Computed values

| Crystal | Space group | System | Functional | Remark | Result | experiment |
|---|---|---|---|---|---|---|
| Hf3TiCN3 | Pmm2, orthorhombic | lattice parameters set to Hf3ZrCN3 values | r2SCAN-L | doubtful: the k-mesh, or the interpolation on it, may be too coarse | density of states within about 0.2 eV of the Fermi energy 0.352 states/eV per atom | - |
| AgZnPO4 | I-4, tetragonal | -0.8% equibiaxial strain in (001) | GGA-PBEsol | - | average volume per atom 14.0 A^3/atom | unstrained AgZnPO4 (P21/c): volume 14.08 Å³/atom (296 K, diffraction) |
| Cs2ZnPbCl6 | Fm-3m, cubic | - | GGA-PBEsol | - | electron effective mass 0.33 m₀ | - |
| Ta4Nb5 | P-3m1 | - | r²SCAN | - | ρ_calc 12.18 g/cm^3; mean nearest-neighbour (NN) spacing 2.834 angstrom; length of lattice vector a 4.680 angstrom; cell parameter along the c axis 8.539 angstrom; average first-shell bond length around the Nb site 2.961 angstrom | - |
| Cu3AgGe2S4Te2 | P1 | - | r²SCAN | - | mean bond length at the Cu site for 4-fold coordination 2.386 angstrom | - |
| CaIrAg | Imma, orthorhombic | - | vdW-DF-cx | doubtful: it includes the strain energy of another functional's geometry | formation enthalpy -0.25 eV per atom | - |
| SrAg5In | I-4m2, tetragonal | - | GGA-PBEsol | - | calculated energy band gap 0.00 eV | - |
| CuAg3O2 | C2/m, monoclinic | - | HSE | - | average volume per atom 15.4 A^3/atom | - |
| SnPb5Se6 | P-31m, trigonal | - | PET-OMat-S (machine-learned potential) | - | average volume per atom 30.1 A^3/atom | - |
| CaZn3Se4 | P-43m, cubic | - | r²SCAN | - | average volume per atom 25.6 A^3/atom | - |
| Ba2SrCaO4 | P2/m, monoclinic | - | GGA-PBEsol | - | minimum optical phonon frequency ω_min at the Γ point (imaginary modes negative) 57.86 cm^-1; average high-frequency dielectric constant 4.178; directionally averaged long-wavelength refractive index 2.044 | - |
| HfZrTi2Ta4Ge4 | Amm2, orthorhombic | - | r²SCAN | doubtful: the cell and its end members may not have kept one structure | alloy formation enthalpy from the I4mm parent compounds HfTiTa2Ge2 and ZrTiTa2Ge2 0.241 meV per atom | - |
| Ga4AlN4As | I-4m2, tetragonal | 5 GPa | GGA-PBEsol | - | density of states within about 0.2 eV of the Fermi energy 0.090 states/eV per atom | - |
| HfSn2S4Se2 | P-3m1, trigonal | - | r²SCAN | - | calculated energy band gap 1.15 eV | - |
| D019 YMg3 | - | - | r²SCAN | - | average volume per atom 25.1 A^3/atom | - |
| K4STe | R-3m | on the lattice of Rb4STe | HSE | - | calculated Eg (direct) 2.471 eV | - |
| In2Ga2AlAs5 | I-4m2, tetragonal | - | PET-OMat-S (machine-learned potential) | - | minimum optical phonon frequency ω_min at the Γ point (imaginary modes negative) 45.95 cm^-1; average lattice thermal conductivity at 300 K 14.92 W/(m·K); κL (⊥ c, 300 K) 17.32 W/(m·K); average lattice thermal conductivity of the isotopically pure crystal at 300 K 14.98 W/(m·K) | - |
| ZnNbF6 | P312 | at 10 GPa | GGA-PBEsol | without LO-TO splitting | maximum zone-center phonon frequency (no LO-TO splitting) 639 cm^-1 | - |
| AlInGaBSb3As | Pm | - | GGA-PBEsol | - | formation enthalpy 0.12 eV per atom | - |
| La2SnSi3Sb2 | Fmmm, orthorhombic | - | HSE | - | bulk modulus B0 67 GPa | - |
| MgZnHfTiN4 | P2/m, monoclinic | +2.4% equibiaxial strain in (001) | AM05+U+SOC | - | calculated Eg (direct) 0.653 eV | - |
| RuNiSn4 | R-3m, rhombohedral | - | r²SCAN | - | minimum optical phonon frequency ω_min at the Γ point (imaginary modes negative) 70.64 cm^-1 | - |
| GeF4 | I-43m, cubic | 3 GPa | r2SCAN+D3(BJ) | without LO-TO splitting | maximum zone-center phonon frequency (no LO-TO splitting) 761 cm^-1 | - |
| Ba2ReH7 | Cm | +0.8% biaxial strain in the (001) plane | r²SCAN | - | average volume per atom 14.6 A^3/atom | - |